DFT results

GGA-PBEsol gives MnNiCu2 [I4/mmm] (remark: without LO-TO splitting) a maximum zone-center phonon frequency (no LO-TO splitting) of 277 1/cm.
PET-MAD-S 1.6 (machine-learned potential) predicts that NaAcTe2 [P63/mmc] (remark: without LO-TO splitting) has a maximum zone-center phonon frequency (no LO-TO splitting) of 144 1/cm.
PET-OMAD-S (machine-learned potential) gives β-Sn [I41/amd] (+1% biaxial strain in the (110) plane) (remark: without LO-TO splitting) a maximum zone-center phonon frequency (no LO-TO splitting) of 129 1/cm. In experiments on Sn (β-Sn, I41/amd), the highest zone-centre phonon is 126.6 cm⁻¹ (Γ5 mode, zero-pressure value of fit to pressure data, Raman spectroscopy).
GGA-PBEsol gives La2PtPdP2 [P-6m2] (+2% biaxial strain in the (0001) plane) (remark: without LO-TO splitting) a maximum zone-center phonon frequency (no LO-TO splitting) of 260 1/cm.
GAM gives Ga6P2AsSb3 [P3m1] (+3.6% uniaxial strain along [0001], other dimensions held) (remark: without LO-TO splitting) a maximum zone-center phonon frequency (no LO-TO splitting) of 317 1/cm.
GGA-PBEsol predicts that MgLaAg2Cu2 [P-3m1] (on the lattice of MgLaAg2Zn2) (remark: without LO-TO splitting) has a maximum zone-center phonon frequency (no LO-TO splitting) of 210 1/cm.
r²SCAN predicts that Al2SiS [I-42d] (+2% uniaxial strain along [100]) (remark: without LO-TO splitting) has a maximum zone-center phonon frequency (no LO-TO splitting) of 474 1/cm.
PET-OMat-S (machine-learned potential) predicts that Nb2CrMn [Fm-3m] (-1% uniaxial strain along [001]) (remark: without LO-TO splitting) has a maximum zone-center phonon frequency (no LO-TO splitting) of 258 1/cm.
GGA-PBEsol gives SrSnS2 [P4/mmm] (on the lattice of CaSnS2) (remark: without LO-TO splitting) a maximum zone-center phonon frequency (no LO-TO splitting) of 282 1/cm.
HSE predicts that Rh2CdGa3 [Fmmm] (remark: without LO-TO splitting) has a maximum zone-center phonon frequency (no LO-TO splitting) of 290 1/cm.
r2SCAN+rVV10 gives ZrMoSe3Te [P3m1] (+4.5% shear strain between [1-100] and [0001]) (remark: without LO-TO splitting) a maximum zone-center phonon frequency (no LO-TO splitting) of 298 1/cm.
GGA-PBEsol predicts that Sn3PO4F3 [R3] (remark: without LO-TO splitting) has a maximum zone-center phonon frequency (no LO-TO splitting) of 1025 1/cm. In the lab, it shows a highest zone-centre phonon of 1058 cm⁻¹ (powder, FTIR absorption in KBr).
r²SCAN gives Pd4Si3Ge [Pm] (remark: without LO-TO splitting) a maximum zone-center phonon frequency (no LO-TO splitting) of 366 1/cm.
PET-OMat-S (machine-learned potential) gives Nb3W2Mo [P2/m] (+0.75% uniaxial strain along [001]) (remark: without LO-TO splitting) a maximum zone-center phonon frequency (no LO-TO splitting) of 231 1/cm.
GFN1-xTB (tight binding) gives B5N3PAs [Imm2] (+1.5% shear strain between [001] and [100]) (remark: without LO-TO splitting) a maximum zone-center phonon frequency (no LO-TO splitting) of 985 1/cm.
PET-OMat-S (machine-learned potential) predicts that ordered Mn3In0.5Ga0.5C [Fm-3m] (+2% uniaxial strain along [001], other dimensions held) (remark: without LO-TO splitting) has a maximum zone-center phonon frequency (no LO-TO splitting) of 649 1/cm.
MACE-MPA-0 (machine-learned potential) gives RuCoPbO6 [P312] (remark: without LO-TO splitting) a maximum zone-center phonon frequency (no LO-TO splitting) of 569 1/cm.
MACE-MPA-0 (machine-learned potential) gives PtAg2Cu3 [P-6m2] (remark: without LO-TO splitting) a maximum zone-center phonon frequency (no LO-TO splitting) of 201 1/cm.
GGA-PBEsol gives ordered BaSn0.5Ge0.5 [Amm2] (+1.5% biaxial strain in the (001) plane) (remark: without LO-TO splitting) a maximum zone-center phonon frequency (no LO-TO splitting) of 161 1/cm.
GGA-PBEsol gives γ-nickel(II) orthosilicate (+3% biaxial strain in the (111) plane, other dimensions held) (remark: without LO-TO splitting) a maximum zone-center phonon frequency (no LO-TO splitting) of 744 1/cm. As measured, unstrained Ni2SiO4 (spinel, Fd-3m) has a highest zone-centre phonon of 849 cm⁻¹ (Raman).
SG4 gives SrIr3B2 [P6/mmm] (remark: without LO-TO splitting) a maximum zone-center phonon frequency (no LO-TO splitting) of 656 1/cm.
r²SCAN gives coesite (silicon dioxide) (+1% biaxial strain in the (010) plane, other dimensions held) (remark: without LO-TO splitting) a maximum zone-center phonon frequency (no LO-TO splitting) of 1209 1/cm. As measured, unstrained SiO2 (P42/mnm) has a highest zone-centre phonon of 966.2 cm⁻¹ (Raman).
r2SCAN+D3(BJ)-ATM predicts that Rb2AgAsF6 [Fm-3m] (on the lattice of Rb2NaAsF6) (remark: without LO-TO splitting) has a maximum zone-center phonon frequency (no LO-TO splitting) of 527 1/cm.
GGA-PBEsol predicts that SrPdPt2O6 [Cmmm] (+4.5% biaxial strain in the (100) plane) (remark: without LO-TO splitting) has a maximum zone-center phonon frequency (no LO-TO splitting) of 656 1/cm.
HSE gives RhZn [Pm-3m] (on the lattice of RhAl) (remark: without LO-TO splitting) a maximum zone-center phonon frequency (no LO-TO splitting) of 238 1/cm.
PET-OMAD-S (machine-learned potential) gives W2CuAl [Pmmm] (remark: without LO-TO splitting) a maximum zone-center phonon frequency (no LO-TO splitting) of 346 1/cm.
GGA-PBEsol predicts that Sc2PBi [P63/mmc] (at 0.5 GPa) (remark: without LO-TO splitting) has a maximum zone-center phonon frequency (no LO-TO splitting) of 341 1/cm.
r2SCAN+D3(BJ) gives Ca2H2BrI [P4mm] (remark: without LO-TO splitting) a maximum zone-center phonon frequency (no LO-TO splitting) of 1015 1/cm.
r²SCAN predicts that Sr3FeNb2O9 [P-3m1] (remark: without LO-TO splitting) has a maximum zone-center phonon frequency (no LO-TO splitting) of 781 1/cm.
GGA-PBEsol predicts that Hf3TiCN3 [Pmmm] (remark: without LO-TO splitting) has a maximum zone-center phonon frequency (no LO-TO splitting) of 649 1/cm.
DFT-LDA gives Hg3SSeTe [Cm] (remark: without LO-TO splitting) a maximum zone-center phonon frequency (no LO-TO splitting) of 259 1/cm.
MACE-MPA-0 (machine-learned potential) gives Ba2TaSnO6 [P4/mmm] (remark: without LO-TO splitting) a maximum zone-center phonon frequency (no LO-TO splitting) of 553 1/cm.